DFT results

PdBa2O4 (Cmmm, orthorhombic) by DFT (LDA) => lowest zone-centre optic mode frequency (negative when imaginary) 70.43 cm^-1
Ta3Pd (Cmmm) by DFT-HSE06 (remark: doubtful: it includes the strain energy of another functional's geometry) => ΔHf -0.21 eV per atom
ScNbO4 (C2/m) by DFT-HSE06 (remark: without LO-TO splitting) => highest phonon wavenumber at q = 0 (without LO–TO splitting) 886 cm^-1
AcZn2PN4 (I-42m), +2.25% biaxial strain in the (100) plane by DFT-PBEsol => lowest zone-centre optic mode frequency (negative when imaginary) 138.0 cm^-1, mean clamped-ion dielectric constant 6.808, orientationally averaged refractive index in the long-wavelength limit 2.609
WIr2 (Cmcm), on the lattice of WNi2 by DFT-HSE06 => average DOS within approximately ±0.2 eV of the Fermi level 0.387 states/eV per atom
RbBrF2 (R-3m, rhombohedral) by SevenNet-l3i5 (machine-learned potential) (remark: doubtful: it relaxed to a cell whose proportions differ from the given one's by over 8%; without LO-TO splitting) => highest phonon wavenumber at q = 0 (without LO–TO splitting) 365 cm^-1
ZrHf2N2 (R-3m, rhombohedral) by DFT-r2SCAN => (ρλ)_c 15.86 10⁻¹⁶ Ω m²
PtSnHfS6 (P3m1, trigonal) by optB88-vdW => volume 21.5 Å3/atom
Ir2FeMo (I-4m2, tetragonal) by PET-OMat-S (machine-learned potential) => bulk elastic modulus 211 GPa
fluorite-type NiSi2 by DFT-r2SCAN => average DOS within approximately ±0.2 eV of the Fermi level 0.274 states/eV per atom, average Fermi velocity 6.650 10⁵ m/s, Drude plasma energy ħω_p averaged over directions 5.368 eV, orientation-averaged ρλ product 13.76 10⁻¹⁶ Ω m²; vs expt.: plasma energy 4.6 eV (Drude fit to optical constants)
SnPt2TiSr (I-4m2, tetragonal) by PET-MAD-S 1.6 (machine-learned potential) => ΔHf -0.88 eV per atom
GaAl2LaN4 (Pmm2, orthorhombic) by DFT-r2SCAN => computed band gap Eg 1.25 eV
Ti2GeC (R-3m) by DFT-PBEsol => ΔHf -0.84 eV per atom
HfZrN2Se (C2/m) by SOGGA11 => max. Γ phonon freq. (computed cell) 681.3 cm^-1
N2S3O2 (C2/c), at 6 GPa by HSE06+D3(BJ) => computed minimum direct band gap 1.917 eV
TiZrC (P3m1) by WC => average DOS within approximately ±0.2 eV of the Fermi level 0.727 states/eV per atom, average Fermi velocity 2.586 10⁵ m/s
ZnIrBa2O6 (Fm-3m, cubic), at 6 GPa by DFT-PBEsol (remark: not the ground state) => average DOS within approximately ±0.2 eV of the Fermi level 0.416 states/eV per atom, spin polarisation of the electronic states near the Fermi level 31.17 %, maximum spin magnetic moment on a single atom 1.043 μB
ZnNaAsO4 (I-4, tetragonal) by PBEsol+D3(BJ) => electron effective mass m* 0.42 m0
Ga2BSb3 (P3m1) by DFT-PBEsol => average DOS within approximately ±0.2 eV of the Fermi level 0.047 states/eV per atom, Hill shear modulus 37.66 GPa, Young's modulus (Voigt–Reuss–Hill average) 94.01 GPa, elastic constant C11 111.6 GPa, elastic constant C12 36.12 GPa, elastic constant C13 31.74 GPa
D022 Ni3V by PBEsol+DMFT => maximum long-time d-shell magnetic moment in the paramagnetic phase 0.256 μB, largest instantaneous d-shell magnetic moment 1.909 μB, quasiparticle mass renormalisation 1.414
Al7ZnSr2 (P-4m2, tetragonal) by SevenNet-0 (machine-learned potential) (remark: without LO-TO splitting) => highest phonon wavenumber at q = 0 (without LO–TO splitting) 306 cm^-1
CsAlC2S6 (R-3) by DFT-PBEsol (remark: doubtful) => static εr 10.3
A15 SnNb3 by HSE12 => average DOS within approximately ±0.2 eV of the Fermi level 1.078 states/eV per atom
RuBa2H6 (Fm-3m, cubic) by DFT-PBEsol => computed band gap Eg 1.77 eV
Hg2CdTe3 (Cmc21, orthorhombic) by r²SCAN+rVV10 => E_mix (ref. CdTe and HgTe, both P63mc) 4.306 meV/atom
PtCu6Zn (P4/mmm) by DFT-PBEsol => resistivity ρ at 300 K 4.8 μΩ-cm
CdNa2SiS3Te (Cm, monoclinic) by rev-vdW-DF2 => electron effective mass m* 0.22 m0
Pb3BaO4 (I4mm, tetragonal), -0.75% strain applied along the [100] axis by r²SCAN+rVV10 => volume 20.0 Å3/atom
Cu2YAs2 (P-3m1, trigonal) by DFT-PBEsol => Drude plasma energy ħω_p averaged over directions 4.918 eV, in-plane Drude plasma frequency 4.827 eV, c-axis Drude plasma frequency 5.094 eV, orientation-averaged ρλ product 13.24 10⁻¹⁶ Ω m², ρλ figure of merit for basal-plane transport 13.76 10⁻¹⁶ Ω m², (ρλ)_c 12.32 10⁻¹⁶ Ω m²
löllingite (FeAs2), at 2 GPa by PBEsol+DMFT => maximum long-time d-shell magnetic moment in the paramagnetic phase 0.267 μB, largest instantaneous d-shell magnetic moment 1.638 μB
HfAgCsF6 (P312, trigonal) by DFT-HSE06 => lowest zone-centre optic mode frequency (negative when imaginary) 33.75 cm^-1
Pd3ScZn2 (P4/mmm, tetragonal), lattice parameters set to Mg2ScPd3 values by WC => average DOS within approximately ±0.2 eV of the Fermi level 0.453 states/eV per atom